crystal, symmetry, case, functional, remark, result, experimental value
pyrochlore Y2Ir2O7, -, "N atom occupying an O lattice site (NO) (next to 2 Ir), 1 in every 28 substituted", GGA-PBEsol, -, ΔE_sub 2.57 eV, -
HfTi5C3, "C2/m, No. 12", "Mo atom occupying a Hf lattice site (MoHf), 1 in every 4 substituted", r2SCAN meta-GGA, -, unit-cell parameter a 9.604 Å; lattice parameter b 7.092 Å; lattice parameter c 7.902 Å; ⟨d⟩ from the doped site to its 3 NNs 2.095 Å; relative change in volume per atom -1.390 %, -
MoMnFeGa, "F-43m, No. 216", -, DFT-LDA, -, electronic DOS in a window of about ±0.2 eV centered on the Fermi energy 0.317 states/eV per atom; average Fermi velocity 2.650 10⁵ m/s, -
Ti6MoFe, "I4/mmm, No. 139", "Nb atom occupying a Mo lattice site (NbMo), 1 in every 4 substituted", r2SCAN meta-GGA, -, electronic DOS in a window of about ±0.4 eV centered on the Fermi energy 1.356 states/eV per atom, -
ferroelectric LiTaO3, -, -, HSE06 hybrid DFT, -, calculated band gap 5.36 eV, band gap 4.7 eV
MnCo2Al, -, "thin film exposing the (110) face, ≈10 Å thick, Al → Si substitution at the outermost Al sites", HSE06 hybrid DFT, doubtful, WF 4.56 eV, -
PtAgCu2, "R-3m, No. 166", -, PET-OMat-S (machine-learned potential), -, min. optical phonon freq. at Γ (imag. as negative) 32.82 1/cm, -
BaGeAs, P-6m2, -, DFT-LDA, -, min. optical phonon freq. at Γ (imag. as negative) 86.64 1/cm, -
CaPtGe, P213, -, SevenNet-l3i5 (machine-learned potential), -, elastic tensor component C11 65.96 GPa; elastic tensor component C12 74.29 GPa; elastic tensor component C44 13.09 GPa; highest Gamma-point phonon wavenumber of the calculated cell 249.1 1/cm, -
Nb3WMo4, "P4/mmm, No. 123", "Bi atom occupying a W lattice site (BiW), 1 in every 4 substituted", TM, -, electronic DOS in a window of about ±0.4 eV centered on the Fermi energy 0.695 states/eV per atom, -
MgCd2ZnSe4, "P3m1, No. 156", -, SevenNet-l3i5 (machine-learned potential), -, elastic tensor component C44 13.87 GPa; Poisson's ratio (Voigt–Reuss–Hill average) 0.347; polycrystalline P-wave velocity 3.806 km/s; shear sound speed (polycrystalline) 1.841 km/s; elastic-constant Debye temperature T_D 203.7 K, -
rhombohedral perovskite KNbO3, -, "La atom occupying a K lattice site (LaK), 1 in every 7 substituted", GGA-PBEsol, -, ΔE_sub -3.47 eV, -
Au5CuSn6, P-31m, "(10-10) surface, 19.3 Å film", HSE06 hybrid DFT, -, calculated band gap 0.00 eV, -
Mg3La4Ag, "P4/mmm, No. 123", "In atom occupying an Ag lattice site (InAg), 1 in every 4 substituted", GGA-PBEsol, -, electronic DOS in a window of about ±0.4 eV centered on the Fermi energy 1.034 states/eV per atom, -
Ta2Co5NiAl4, "I4/mmm, No. 139", -, DFT-LDA, doubtful: it includes the strain energy of another functional's geometry, formation energy referenced to the P4/mmm phases of TaCo3Al2 and TaNi3Al2 0.222 meV/atom, -
HfPt9Zn2, P4/mmm, "neutral B interstitial, 24-atom cell", HISS, -, electronic DOS in a window of about ±0.4 eV centered on the Fermi energy 0.367 states/eV per atom, -
beta-Ba2TiO4, -, "Ga atom occupying a Ti lattice site (GaTi), 1 in every 4 substituted", HSE06 hybrid DFT, -, calculated largest energy gap near the Fermi level 3.299 eV; calculated HOMO-LUMO energy gap ΔE_HL 2.194 eV; net spin magnetisation per cell 1 μB; largest on-site spin moment 0.718 μB, -
Sc4RuCu2Ga, "R-3m, No. 166", "(10-10)-oriented surface, 3.9 Å thick layer", r2SCAN meta-GGA, -, mean NN distance 2.553 Å; vertical distance between the film's topmost and bottommost nuclei 3.424 Å; min. internuclear distance 2.358 Å, -
TlCuBiCl6, C2, -, GGA-PBEsol, -, min. optical phonon freq. at Γ (imag. as negative) 20.07 1/cm, -
Sn2Pt3S3Se7, "P3m1, No. 156", "Cr atom occupying a Sn lattice site (CrSn) (next to 6 Se), 1 in every 6 substituted", r2SCAN+rVV10, -, electronic DOS in a window of about ±0.4 eV centered on the Fermi energy 0.169 states/eV per atom; spin polarization P close to the Fermi level 9.09 %; net spin magnetisation per cell 2.89 μB; largest on-site spin moment 3.059 μB, -
La8Te3S9, "C2, No. 5", -, GGA-PBEsol, -, cell volume per atom 32.2 Å^3/atom, -
hexagonal antiperovskite NaBa3N, -, -, PET-OMat-S (machine-learned potential), -, cell volume per atom 43.7 Å^3/atom, -
HfTiAuCu, "P4mm, No. 99", -, r2SCAN meta-GGA, -, E_f -0.34 eV atom⁻¹, -
MgWO4, "C2/c, No. 15", -, HSEsol, -, calculated band gap 5.47 eV, "MgWO4 (P2/c): band gap 4.95 eV (77 K, excitation threshold of thermally stimulated luminescence)"
BaSrSiO4, "P21/m, No. 11", -, r2SCAN+D4, -, calculated largest energy gap near the Fermi level 5.490 eV; calculated HOMO-LUMO energy gap ΔE_HL 5.490 eV, -
V9W, "P21/m, No. 11", "(010)-oriented surface, 4.2 Å thick layer", r2SCAN+SOC, -, WF 4.72 eV, -
Ti2NiZn5, "I4/mmm, No. 139", "(100)-oriented surface, 3.8 Å thick layer", r2SCAN meta-GGA, doubtful, spin polarization P close to the Fermi level -27.80 %, -
MnSeF, "P3m1, No. 156", "ultrathin sheet, 1-layer-thick film", HSE06 hybrid DFT, doubtful: it includes the strain energy of another functional's geometry, E_f -1.50 eV atom⁻¹, -
Fe3AlGe, -, "thin film exposing the (10-11) face, ~8 Å thick, indexed on the ordered crystal's axes, outermost Al replaced by Zn", GGA-PBEsol, -, electronic DOS in a window of about ±0.2 eV centered on the Fermi energy 0.781 states/eV per atom; spin polarization P close to the Fermi level -32.37 %; largest on-site spin moment 2.216 μB, -
KInO2, "R-3m, No. 166", "Zn atom occupying an In lattice site (ZnIn), 1 in every 7 substituted", EV93, -, net spin magnetisation per cell 0.999 μB; largest on-site spin moment 0.114 μB, -
Ba2SrCa, "P4/mmm, No. 123", "La atom occupying a Sr lattice site (LaSr), 1 in every 8 substituted", BLYP, -, ΔE_sub 0.29 eV, -
Sc2Rh5B2Si, "P4/mbm, No. 127", "Ge atom occupying a Si lattice site (GeSi), 1 in every 4 substituted", HISS, -, electronic DOS in a window of about ±0.4 eV centered on the Fermi energy 0.158 states/eV per atom, -